Computed values

compound; symmetry; system; method; remark; result; experiment
ScCoFeGe2; I-4m2; -; DFT-LDA; -; E_f -0.57 eV atom⁻¹; -
Si; Ia-3; -; spline MEAM (force field); -; V/N 17.0 A^3/atom; volume = 18.26 Å³/atom (diffraction)
ordered YSc0.5In0.5N2; Cmmm; biaxial ε∥ = -1.2%, (001) plane; PBE0; -; calculated minimum direct band gap 2.567 eV; -
indium metal; Cmcm; -; MS2; doubtful; mean magnitude of the group velocity on the Fermi surface 14.23 10⁵ m/s; -
Li2AlCoO4; P2/m; -; HSE06 hybrid DFT; -; "mass density 4.288 g cm⁻³; average distance from each atom to its closest neighbor 1.945 Å; lattice constant a 4.824 Å; lattice constant b 2.794 Å; unit-cell parameter c 4.972 Å; ∠(a, c) of the conventional cell 108.9 degrees"; -
MgIrAgAl; F-43m; cell parameters taken from MgIrRhAl; HSE06 hybrid DFT; -; lowest zone-centre optic mode frequency (negative when imaginary) 146.4 cm-1; -
FeCoB; Ima2; -; PBEsol+SOC; -; "electronic DOS in a window of about ±0.4 eV centered on the Fermi energy 0.828 states/eV per atom; largest on-site spin moment 2.063 μB; largest orbital moment magnitude on any atom 0.039 μB"; -
SnCoGe; F-43m; -; DFT (PBEsol); without LO-TO splitting; highest phonon wavenumber at q = 0 (without LO–TO splitting) 205 cm-1; -